Calculated properties

cubic IrHo (space group Pm-3m)
functional: r2SCAN meta-GGA
remark: 4f moments left out
spin moment of Ir: 0.19 μB

rutile-type iridium oxide
functional: HSE06 hybrid DFT
spin moment of Ir: 0.00 μB

B2 YIr (space group Pm-3m)
functional: DFT (PBE)
spin moment of Ir: 0.00 μB

Na2IrO3 (space group C2/m)
functional: HSEsol
spin moment of Ir: 0.47 μB
lab value: ordered moment = 0.22 μB (single crystal, for Ir, single-crystal neutron diffraction)

B2 IrLu (space group Pm-3m)
functional: PBE+D3
spin moment of Ir: 0.00 μB

CsCl-type IrZr
functional: HSE06 hybrid DFT
spin moment of Ir: 0.38 μB

α-lithium iridate
functional: B3LYP
spin moment of Ir: 0.00 μB
lab value: ordered moment = 0.4 μB (for Ir, 5.9 K, neutron powder diffraction)